{"formula": "CuAu-I ordered In₀.₅Ga₀.₅As", "sg": "P-4m2", "case": "(001)-plane biaxial strain: -1.5%", "xc": "DFT-PBE", "strain energy [meV per atom]": 3.300, "mean in-plane stress σ∥ (positive = tensile) [GPa]": -1.313}
{"formula": "Pd", "sg": "Im-3m", "xc": "DFT-PBE", "V/N [Å3/atom]": 15, "experimental value": "Pd (Fm-3m): volume = 14.75 Å³/atom (diffraction)"}
{"formula": "TlCl", "sg": "Fm-3m", "xc": "r²SCAN+SOC", "bulk modulus [GPa]": 22, "experimental value": "TlCl (Pm-3m): bulk modulus = 23.8 GPa"}
{"formula": "orthorhombic ordered Hf₀.₇₅Ti₀.₂₅S₂", "sg": "Pmm2", "xc": "DFT-PBE", "formation energy from the elements [eV per atom]": -1.4}
{"formula": "orthorhombic BaPd₂SbBi", "sg": "Pmm2", "case": "(001)-plane biaxial strain: +1.2%", "xc": "SevenNet-0 (machine-learned potential)", "V/N [Å3/atom]": 26}
{"formula": "rhombohedral ordered Sc₀.₅Ga₀.₅N", "sg": "R-3m", "case": "+3% [11-20] uniaxial strain, lateral dimensions fixed", "xc": "DFT-PBEsol", "electron band mass [m_e]": 0.50}
{"formula": "4H-Cu", "sg": "P63/mmc", "case": "+1% uniaxial strain along [11-20]", "xc": "PET-OMat-S (machine-learned potential)", "V/N [Å3/atom]": 12, "experimental value": "unstrained Cu (Fm-3m): volume = 11.81 Å³/atom (diffraction)"}
{"formula": "Y3CdAlS7", "sg": "P63", "case": "+1.5% biaxial strain in the (0001) plane, other dimensions held", "xc": "PBE0@PBE", "calculated energy gap [eV]": 4.1}
{"formula": "tetragonal Ta₃Zr₂C₅", "sg": "I4/mmm", "xc": "LAK", "remark": "doubtful: it includes the strain energy of another functional's geometry", "formation energy from the elements [eV per atom]": -0.8}
{"formula": "NbTe2", "sg": "P63/mmc", "xc": "DFT (LDA)", "V/N [Å3/atom]": 24, "experimental value": "NbTe2 (C2/m): volume = 26.20 Å³/atom (diffraction)"}
{"formula": "orthorhombic ordered Hf₀.₂₅Zr₀.₂₅Ti₀.₅O₂", "sg": "Pmm2", "xc": "DFT-PBEsol", "V/N [Å3/atom]": 10}
{"formula": "trigonal MoSiC₂", "sg": "P3m1", "case": "(10-10)-plane biaxial strain: +0.8%", "xc": "DFT (LDA)", "cell parameter along the c axis [Å]": 11.00, "ρ_calc [g/cm³]": 5.470, "⟨dNN⟩ [Å]": 1.904, "distance from carbon to the closest atom in its first coordination shell [Å]": 1.866, "distance from C to its farthest first-shell neighbor [Å]": 2.105, "strain perpendicular to the (10-10) plane [%]": -0.727}
{"formula": "YAu2Si2", "sg": "I4/mmm", "xc": "DFT-PBEsol", "density of states within about 0.2 eV of the Fermi energy [states/eV per atom]": 0.243}
{"formula": "hexagonal La₂LuAlO₆", "sg": "P-6m2", "xc": "DFT-PBE", "electron band mass [m_e]": 0.43}
{"formula": "BC8 Si", "xc": "DFT-PBE", "remark": "doubtful", "isotropic shear modulus μ (Hill approximation) [GPa]": 64.66, "VRH Young's modulus [GPa]": 154.4, "Poisson's ratio (Voigt–Reuss–Hill average)": 0.194, "Vickers hardness (empirical model) [GPa]": 9.763, "polycrystalline P-wave velocity [km/s]": 8.230, "S-wave velocity of the polycrystalline material [km/s]": 5.070, "experimental value": "Si (Fd-3m): shear modulus = 64.1 GPa, Poisson's ratio = 0.23 (substrate), Vickers hardness = 12 GPa, longitudinal speed of sound = 8600 m/s, transverse speed of sound = 5.84 km/s; Si (diamond cubic, Fd-3m): Young's modulus = 179 GPa (298 K)"}
{"formula": "Sn2C", "sg": "I41/amd", "xc": "DFT-PBEsol", "formation energy from the elements [eV per atom]": 0.9}
{"formula": "tetragonal MgZrRuIn", "sg": "P4mm", "case": "uniaxially strained by -1.5% along [110]", "xc": "DFT-PBE", "calculated energy gap [eV]": 0.0}
{"formula": "trigonal InGa₂PAs₂", "sg": "P3m1", "xc": "SevenNet-l3i5 (machine-learned potential)", "V/N [Å3/atom]": 25}
{"formula": "tetragonal MgPbO₂", "sg": "P4/nmm", "case": "uniaxially strained by +0.8% along [001]", "xc": "DFT-PBEsol", "mean strain normal to the load axis [%]": -0.031}
{"formula": "AgCrSe2", "sg": "R3m", "case": "+1% biaxial strain in the (0001) plane, other dimensions held", "xc": "PBE+U", "magnetic moment per atom [μB per atom]": 0.8, "experimental value": "unstrained AgCrSe2 (hexagonal delafossite-type, polar R3m): saturation moment per atom = 0.7 μB (single crystal, in a saturating field, pulsed-field magnetization)"}
{"formula": "Hf2VC3", "sg": "P-3m1", "xc": "revPBE", "remark": "doubtful: it includes the strain energy of another functional's geometry", "formation energy from the elements [eV per atom]": -0.8}
{"formula": "Cd₂PI", "case": "isolated sheet", "xc": "DFT-PBE", "electron affinity χ [eV]": 3.7}
{"formula": "hexagonal LiBaP", "sg": "P-62m", "xc": "MACE-MPA-0 (machine-learned potential)", "V/N [Å3/atom]": 26}
{"formula": "CuPt-ordered InGaP2", "sg": "R3m", "case": "-2% biaxial strain in the (0001) plane", "xc": "PET-OMAD-S (machine-learned potential)", "lowest zone-centre optic mode frequency (negative when imaginary) [cm⁻¹]": 53.28}